According to PBEsol, the (110) surface of RuNiAl2 [P4/mmm] (4.2 Å film) has a surface energy of 2.33 J/m². At the r²SCAN+rVV10 level, the (100) surface plane of Cr2In [I4/mmm, no. 139] (9.0 Å thick layer) shows a D(E) averaged from about 0.2 eV below to about 0.2 eV above EF of 0.647 states/eV per atom. According to CHGNet 0.3.0 (machine-learned potential), AlInP2 [P-4m2, no. 115] has a VRH shear modulus G of 8.26 GPa, an E_VRH of 23.67 GPa, an E_mix (ref. InP and AlP, both F-43m) of -25.30 meV per atom, a Hill-averaged Poisson ratio of 0.433, a speed of sound (longitudinal, polycrystalline) of 4.372 km s⁻¹ and a transverse acoustic velocity vT in polycrystalline form of 1.500 km s⁻¹. At the r²SCAN+rVV10 level, the (001) surface plane of NbSi6Ta2 [C222, no. 21] (13.2 Å thick layer) shows an electron work function of 4.26 eV. According to PBE, a N_{O} center in HfO4Si [I4_1/amd, no. 141] (1 out of 24) has a substitutional energy of 5.26 eV. According to HSE06@PBE, 2H beta-GaSe has a computed electronic band gap of 1.56 eV. As measured, it has a band gap of 2.01 eV (295 K, photoluminescence peak). At the r²SCAN level, Gd4O4Se4Ti [C2/m, no. 12] shows a maximum local spin moment of 6.836 Bohr magnetons. According to HSE06+D3(BJ), the (010) surface plane of GeN2Sn [Ima2, no. 46] (7.7 Å thick layer) has an ionization energy of 5.08 eV.